Calculated properties

α-quartz SiO2 [P3221], (0001) surface, 7.3 Å film; DFT (PBEsol); theoretical band gap: 3.6 eV; vs expt.: bulk SiO2 (quartz, P3121): band gap = 9.0 eV (approximate)
monoclinic Sn2MoWO10 [Pm, no. 6]; r2SCAN meta-GGA; average distance d_avg from Mo to the 4 nearest atoms: 1.794 Å
Ni6In2BiSb [Pmm2], Mn substituting for Ni (next to 1 Bi, 2 In, 6 Ni and 2 Sb), 8.33% Mn; r2SCAN meta-GGA; electronic density of states near the Fermi level (within about 0.4 eV): 0.548 states/eV per atom; electron spin polarization in an energy window around EF: -10.62 %; total magnetization of the cell: 4.394 Bohr magnetons; largest atomic spin magnetic moment: 3.196 Bohr magnetons
rhombohedral YAlO3 [R32, no. 155]; DFT (PBE); compression modulus: 171 GPa; vs expt.: YAlO3 (GdFeO3-type perovskite, Pnma): bulk modulus = 192 GPa (isothermal, from high-pressure compression)
spinel MgIn2O4 [Fd-3m, no. 227]; DFT (PBE); low-frequency dielectric constant: 10
trigonal WMoS3Te [P3m1, no. 156], Bi-on-W substitution (Bi_W) (next to 3 S and 3 Te), on 1 of 6 sublattice sites; optB88-vdW (remark: doubtful: it includes the strain energy of another functional's geometry); energy of substitution: 4.4 eV
gamma-P3N5; DFT (PBEsol); lattice constant a: 2.618 Å; lattice constant b: 12.91 Å; cell parameter along the c axis: 4.410 Å; vs expt.: a = 2.613 Å (powder XRD, on the paper's own axes)
trigonal TiMo3Se3Te5 [P3m1, no. 156], As-on-Se substitution (As_Se) (site 3 of 3), on 1 of 9 sublattice sites; rev-vdW-DF2; lattice constant a: 3.494 Å; cell parameter along the c axis: 26.92 Å; mean distance between the dopant and its 3 nearest neighbours: 2.547 Å; per-atom volume change ΔV/V0: -0.201 %
monoclinic InAlO3 (001) [C2/m, no. 12], 11.7 Å slab; PBE+D3(BJ); surface energy per unit area: 1.7 J/m^2
monoclinic ZnCdP2O7 [C2, no. 5]; MACE-MPA-0+D3(BJ) (machine-learned potential); compression modulus: 119 GPa
BiSbSe2Te, nanosheet; HSE06 hybrid DFT; electron affinity (EA): 4.7 eV
InTeI, Sb-on-Te substitution (Sb_Te) in a sheet, doped with 12.5% antimony; HSE06@PBE (remark: doubtful); ionization potential: 6.2 eV